AlCoRhTi (P4mm, #99)
functional: PBEsol
θ<sub>D</sub> from the mean sound velocity: 444.3 K

ZnCaO<sub>2</sub> (I4<sub>1</sub>/amd, #141)
functional: PBEsol
lowest Γ-point phonon frequency excluding acoustic modes (imaginary reported as negative): -124.8 cm-1

rhombohedral perovskite potassium niobium oxide, at p = 6 GPa
functional: r²SCAN+rVV10
electron effective mass m*: 0.56 m_e

AlB2-type TaB2 (P6/mmm)
functional: PBEsol
atomic volume: 9.0 A^3/atom
measured: volume 8.93 Å³/atom (diffraction)

L12 Al<sub>3</sub>Li
functional: PET-OMAD-S (machine-learned potential)
remark: without LO-TO splitting
ω<sub>max</sub>(Γ): 366 cm-1

hexagonal diamond elemental silicon (P6<sub>3</sub>/mmc, #194), +3% biaxial strain in (0001), no Poisson relaxation
functional: GW (G0W0 from PBE)
theoretical band gap: 0.94 eV
measured: unstrained Si (4-layer polytype, P63/mmc): band gap 1.2 eV (optical transmission)

T2-Al<sub>2</sub>MgC<sub>2</sub>, at p = 8 GPa
functional: PBEsol
lowest Γ-point phonon frequency excluding acoustic modes (imaginary reported as negative): 255.8 cm-1
mean κ<sub>lat</sub> (T = 300 K): 24.27 W/m-K
basal-plane (⊥ c) lattice thermal conductivity at T = 300 K: 26.28 W/m-K
lattice thermal conductivity κ<sub>L</sub> along c at 300 K: 20.25 W/m-K
orientation-averaged phonon thermal conductivity at 300 K for isotopically pure material: 25.12 W/m-K

InScN<sub>2</sub> (R-3m, #166), (10-10) plane strained biaxially by +1.2%
functional: PW91
theoretical band gap: 1.79 eV

ScGaN<sub>2</sub> (R3m, #160), same cell size and shape as GaAlN<sub>2</sub>
functional: PBEsol
average nearest-neighbor distance: 1.890 Å
mean distance d<sub>avg</sub> of the 4 nearest atoms from the Sc site: 1.961 Å

ZnSiN<sub>2</sub> (zinc silicon nitride) (P3m1, #156)
functional: PBE
electron effective mass m*: 0.21 m_e

VWHfC<sub>3</sub> (P3m1, #156)
functional: revPBE
density of states N(E) averaged over approximately E<sub>F</sub> ± 0.2 eV: 0.457 states/eV per atom

FeAs<sub>2</sub> (iron diarsenide) (Pnnm, #58), -3% strain applied along the [100] axis
functional: PET-MAD-S 1.6 (machine-learned potential)
strain energy E<sub>s</sub>: 12.43 meV per atom
applied uniaxial stress (σ > 0 for tension): -8.783 GPa

B2 cobalt monoaluminide, +1.6% biaxial strain in (001), no Poisson relaxation
functional: PBEsol
electrical resistivity at 300 K: 4.3 μΩ·cm
measured: unstrained CoAl (Pm-3m): resistivity 14 μΩ cm (295 K)

delta-titanium dihydride
functional: MACE-MPA-0 (machine-learned potential)
remark: without LO-TO splitting
ω<sub>max</sub>(Γ): 1270 cm-1

In<sub>3</sub>Rh (Pm-3m, #221)
functional: PBEsol
mean magnitude of the group velocity on the Fermi surface: 4.909 10⁵ m/s

A15 GaMo<sub>3</sub> (Pm-3n, #223)
functional: r2SCAN
ΔE<sub>f</sub>: -0.19 eV atom⁻¹
measured: formation enthalpy -66.4 kJ/mol (powder, high-temperature direct synthesis calorimetry)

SnCdS<sub>2</sub> (R3m, #160)
functional: PET-MAD-S 1.6 (machine-learned potential)
ΔE<sub>f</sub>: -0.49 eV atom⁻¹

tetragonal lanthanum carbide, (001) plane strained biaxially by +1%
functional: PBEsol
unit-cell parameter a: 3.931 Å
unit cell dimension c: 6.520 Å
theoretical density: 5.371 g/cc
average nearest-neighbor distance: 1.734 Å
shortest La–neighbor distance in the first coordination shell: 2.613 Å
largest La–ligand distance in the first coordination shell: 2.854 Å
measured: unstrained LaC2 (CaC2 type, I4/mmm): density 5290 kg/m³, or 5.29 g/cm³; unstrained LaC2 (body-centred tetragonal, I4/mmm): a = 3.94, c = 6.572 Å

WNbSi4 (P4/mmm)
functional: PBE
density of states N(E) averaged over approximately E<sub>F</sub> ± 0.2 eV: 0.243 states/eV per atom

NbMo3 (P2/m)
functional: PBEsol
density of states N(E) averaged over approximately E<sub>F</sub> ± 0.2 eV: 0.498 states/eV per atom
mean magnitude of the group velocity on the Fermi surface: 7.332 10⁵ m/s
isotropic shear modulus μ (Hill approximation): 110.3 GPa
modulus of elasticity (Hill average): 289.2 GPa
Drude plasma energy ħω_p averaged over directions: 7.697 eV
bulk resistivity × MFP, directional mean: 7.551 10⁻¹⁶ Ω m²

Ag3Ir (P-6m2)
functional: r2SCAN
density of states N(E) averaged over approximately E<sub>F</sub> ± 0.2 eV: 0.640 states/eV per atom
mean magnitude of the group velocity on the Fermi surface: 5.137 10⁵ m/s
Drude plasma energy ħω_p averaged over directions: 7.115 eV
basal-plane Drude plasma energy ħω_p: 7.793 eV
intraband plasma energy for polarisation parallel to the c axis: 5.516 eV
bulk resistivity × MFP, directional mean: 8.763 10⁻¹⁶ Ω m²

B<sub>2</sub>AsSb (P-4m2, #115), (001) plane strained biaxially by +3.6%
functional: PBEsol
compression modulus: 96 GPa

hcp yttrium (P6<sub>3</sub>/mmc, #194)
functional: AM05
lowest Γ-point phonon frequency excluding acoustic modes (imaginary reported as negative): 89.31 cm-1

AlB2-type TiB2 (P6/mmm), -3% biaxial strain in the (0001) plane
functional: PET-MAD-S 1.6 (machine-learned potential)
atomic volume: 8.1 A^3/atom
measured: unstrained TiB2 (P6/mmm): volume 8.55 Å³/atom (diffraction)